* tetragonal ZrAgZnC2 (#119), (100) surface plane, 4.1 Å slab: revPBE near-Fermi-level density of states (DOS, window half-width ≈ 0.2 eV) 0.553 states/eV per atom
* AlN, (10-10) film, about 8 Å thick, with In for the outermost Al: PBEsol E_vac − E_VBM 4.81 eV
* orthorhombic GeS (Pnma), sheet, 2 layers: LDA (VWN) calculated band-gap energy 1.38 eV [experiment: GeS (Pnma): band gap = 1.6 eV (nanostructure, 60 layers, absorption edge)]
* Sn4S4Te3Se, sheet: PET-OMAD-S (machine-learned potential) enthalpy of formation -0.23 eV per atom